Calculated properties

Task: estimate the PBEsol result for ZnSiN2 (R-3m, #166).
Answer: lowest optical phonon frequency at Γ (imaginary shown as negative) 86.47 cm-1, reflectance R at λ = 589 nm 46.99 %, real refractive index (589 nm) 3.222, extinction coefficient k at 589 nm 2.547, real refractive index (193 nm) 1.661 and extinction coefficient k at 193 nm 1.531
Experimentally, ZnSiN2 (Pna21) has a refractive index of 2.205 (film, at 676.4 nm, along c, TE max guided mode, assumed to be n_z).

Q: What does r2SCAN give for orthorhombic AgCNS (-1% strain applied along the [001] axis)?
A: The lattice constant a is 6.962 Å, the unit cell dimension b is 11.27 Å, the cell length c is 4.066 Å, the density is 3.454 g/cm^3, the ⟨dNN⟩ is 1.541 Å and the shortest bond length from C to its first coordination sphere is 1.173 Å.
In the lab, AgCNS (Pnnm) shows a = 7.043, b = 11.219, c = 4.083 Å (diffraction, on the paper's own axes). In the lab, unstrained AgCNS (C2/c) shows a density of 4 g/cm³.

Q: What does LAK give for LaCr4Se8 (R-3m) (spins alternating (10-10) planes) (remark: doubtful: it includes the strain energy of another functional's geometry)?
A: The energy difference ΔE relative to the ferromagnetically initialised solution is 62.60 meV per Cr atom.

Task: estimate the optB86b-vdW result for CoAgCu2 (P2/m, #10).
Answer: average volume per atom 12.8 Å³ per atom

Q: What does HSE06 give for ordered Ta1.5Nb0.5WAg (Pmm2, #25) (under an applied pressure of 3 GPa)?
A: The theoretical band gap Eg is 0.00 eV.

Task: estimate the PBEsol result for Ti4InO3 (P63/mmc, #194).
Answer: average volume per atom 11.7 Å³ per atom

Task: estimate the PBEsol result for Hf3Nb2Pt (Cmmm).
Answer: enthalpy of formation -0.33 eV/atom

Q: What does r2SCAN give for ordered CdS0.25Se0.75 (Pmm2, #25)?
A: The CBM effective mass is 0.11 mₑ.

Q: What does PBEsol give for Ba2FeTaO6 (Fm-3m, #225) (100% unlike-species pairs, P4/mmm ordering) (remark: not the ground state)?
A: The average volume per atom is 13.3 Å³ per atom.

Q: What does r2SCAN give for SrCrF6 (Fm-3m) (remark: doubtful: the run may have ended in a false, metastable or unconverged electronic or spin state)?
A: The theoretical band gap Eg is 0.00 eV.

Q: What does rMS-RPBEl give for Fe3AlGe2 (P6/mmm, #191) (ferromagnetic (0001) sheets with alternating magnetization)?
A: The net magnetization is 0.00 μB per atom.

Q: What does PBEsol give for Ru3RhCo6 (P3m1, #156) (+4.5% strain applied along the [1-100] axis)?
A: The ⟨ε⊥⟩ is -1.228 %.

Q: What does PBEsol give for VCoSi (R-3m, #166)?
A: The lowest optical phonon frequency at Γ (imaginary shown as negative) is 187.0 cm-1.

Task: estimate the PET-OMat-S+D3(BJ) (machine-learned potential) result for NaCaLuH6 (P-6, #174).
Answer: average volume per atom 10.4 Å³ per atom

Task: estimate the r2SCAN result for tetragonal Bi4Ti3O12 (under an applied pressure of 7.5 GPa).
Answer: photon energy at which the absorption coefficient reaches 10 μm⁻¹ 3.651 eV, reflectance R at λ = 589 nm 22.29 %, real refractive index (589 nm) 2.789, extinction coefficient k at 589 nm 0.000, real refractive index (193 nm) 2.513 and extinction coefficient k at 193 nm 1.862
Measurements on Bi4Ti3O12 (phase not stated) at ambient pressure find a refractive index of 2.6725 (at 589 nm).

Task: estimate the PBEsol result for SmTi2AlN (P4/mmm, #123).
Answer: lattice constant a 4.179 Å, cell length c 4.697 Å, density 5.813 g/cm^3, ⟨dNN⟩ 2.314 Å, shortest bond length from Sm to its first coordination sphere 2.348 Å and first-shell Sm bond distance (max.) 2.348 Å

Task: estimate the PBEsol result for RuPd3Ir2Si3 (Amm2).
Answer: average volume per atom 13.9 Å³ per atom

Q: What does PET-OMAD-S (machine-learned potential) give for Ba3SiS4O (R3m, #160) (under an applied pressure of 2 GPa)?
A: The average volume per atom is 26.0 Å³ per atom.

Q: What does r2SCAN give for Tl2SeCl4Br2 (I4/mmm, #139) ((001) in-plane biaxial strain of -3%)?
A: The hole effective mass mh* harmonically averaged over directions is 1.087 mₑ, the strain energy per atom is 5.985 meV/atom and the ⟨σ∥⟩ (tension positive) is -1.136 GPa.

Task: estimate the rMS-RPBEl result for FeCo2Pd (P3m1).
Answer: density of states within about 0.2 eV of the Fermi energy 0.855 states/eV per atom, average Fermi velocity 3.299 10⁵ m/s, near-EF spin polarization -65.09 % and max. atomic spin moment ms 2.813 μ_B

Q: What does PET-OMAD-S (machine-learned potential) give for Zr2GeC MAX phase ((0001) in-plane biaxial strain of +1.5%)?
A: The average volume per atom is 16.5 Å³ per atom.

Task: estimate the r2SCAN result for Cs2InH5 (P4/mmm) (+2% uniaxial strain along [110]).
Answer: average volume per atom 22.4 Å³ per atom

Q: What does HSE06 give for Sr4TiCoO8 (Cmmm, #65)?
A: The net magnetization is 0.07 μB per atom.

Q: What does mBEEF give for Fe6Pd5Ni (Immm)?
A: The density of states within about 0.4 eV of the Fermi energy is 0.649 states/eV per atom, the near-EF spin polarization is -59.28 % and the max. atomic spin moment ms is 3.185 μ_B.